DFT results

[TM] K2ZnCdSTe2 [Cm] (remark: doubtful: it includes the strain energy of another functional's geometry): heat of formation = -0.8 eV/atom
[PBEsol] InAlSb2 [P2/m]: density of states within about 0.2 eV of the Fermi energy = 0.504 states/eV per atom, Fermi velocity averaged over the Fermi surface = 8.216 10⁵ m/s, GH = 12.68 GPa, E_VRH = 35.38 GPa, VRH Poisson's ratio = 0.396, polycrystalline P-wave velocity = 3.444 km s⁻¹
[PBEsol] FeAsO4 [I4_1md] (remark: without LO-TO splitting): highest Γ-point phonon frequency = 786 cm^-1
[LDA] AgInTe2 [R-3m] (remark: doubtful): density of states within about 0.2 eV of the Fermi energy = 0.514 states/eV per atom
[PBEsol+D3(BJ)] MgBePb2P4 [I-4] (remark: doubtful: the gap is so narrow that the bands may be inverted): CBM effective mass = 0.20 m0
[PBEsol] MoP2 [C2/m], at 12 GPa: density of states within about 0.2 eV of the Fermi energy = 0.186 states/eV per atom
[Stillinger-Weber (force field)] Cd4SSeTe2 [R3m], +0.5% biaxial strain in the (0001) plane: lowest Γ-point phonon frequency excluding acoustic modes (imaginary reported as negative) = 41.78 cm^-1
[revTPSS] W2Pt [I4/mcm], same cell size and shape as W2Co: computed bandgap energy = 0.0 eV
[PBEsol] ordered Mg0.5Zn0.5O [P-6m2], uniaxial [1-100] strain of +2.4%, laterally clamped: computed lowest direct bandgap = 1.819 eV [measured: Mg0.5Zn0.5O (alloy, P63mc): band gap 4.5 eV (film)]
[PBEsol] B6P2AsSb3 [P3m1], biaxial ε∥ = -1.6%, (10-10) plane: lowest Γ-point phonon frequency excluding acoustic modes (imaginary reported as negative) = 62.67 cm^-1
[BLYP] ordered Sr0.5Ca0.5Br [R-3m], +1.5% strain applied along the [1-100] axis: average volume per atom = 42 Å³/atom
[HISS] AuF2 [Cmce]: density of states within about 0.2 eV of the Fermi energy = 0.318 states/eV per atom
[PET-OMAD-S (machine-learned potential)] V2TiSiC4 [P3m1]: average volume per atom = 11 Å³/atom
[PBEsol] HfVGe2 [Imm2]: heat of formation = -0.2 eV/atom
[PBEsol] KLaS2 [R-3m], +1.5% strain applied along the [1-100] axis: E(ε) − E(0) = 1.349 meV per atom, uniaxial stress (tension positive) = 1.030 GPa
[SevenNet-0 (machine-learned potential)] NiZnAl [Pmmm] (remark: doubtful: it relaxed to a cell whose proportions differ from the given one's by over 8%; without LO-TO splitting): highest Γ-point phonon frequency = 347 cm^-1
[HSE06] WRh7 [Fm-3m]: computed bandgap energy = 0.0 eV
[N12] LiZrBi [P4/nmm]: density of states within about 0.2 eV of the Fermi energy = 1.045 states/eV per atom
[HISS] tetragonal Ag2CdI4 [I-42m], biaxial ε∥ = -1.2%, (100) plane: average volume per atom = 39 Å³/atom
[HSE06] LiFeSeS [I2_12_12_1] (remark: not the ground state; doubtful): density of states within about 0.2 eV of the Fermi energy = 0.286 states/eV per atom
[r²SCAN] Ba2ZrTiO6 [Fm-3m]: average volume per atom = 14 Å³/atom
[HSE06] Pd2NiSn4 [R-3m]: lowest Γ-point phonon frequency excluding acoustic modes (imaginary reported as negative) = 69.14 cm^-1
[LDA] RbCO3 [R-3c], biaxial ε∥ = -2.4%, (11-20) plane (remark: doubtful: the average over energy may be far from the value at the Fermi level itself, and can even change the other way): density of states within about 0.2 eV of the Fermi energy = 1.097 states/eV per atom
[PBEsol] MgC2 [P4_2/mnm]: average volume per atom = 13 Å³/atom
[r²SCAN] RbReCl6 [R-3], biaxial ε∥ = -1%, (10-10) plane (remark: without LO-TO splitting): highest Γ-point phonon frequency = 373 cm^-1
[PET-OMat-S (machine-learned potential)] Sn2Cu [I4/mcm]: average volume per atom = 21 Å³/atom
[PET-OMat-S (machine-learned potential)] Sc3C2 [R-3m]: average volume per atom = 17 Å³/atom
[PBEsol] TaAg2In [P4mm], same cell size and shape as ZrAg2In: resistivity ρ at 300 K = 28 μΩ-cm
[PBE0-1/3] HfSnS4 [P3m1], +1.5% biaxial strain in the (0001) plane: computed lowest direct bandgap = 3.849 eV
[PBEsol] Cd2PbO4 [C2/m]: computed lowest direct bandgap = 0.450 eV
[PBEsol+SOC] RuCuAl2 [Fm-3m]: computed bandgap energy = 0.0 eV
[MS1] Ba2CaZn3O3S3 [R3]: average volume per atom = 20 Å³/atom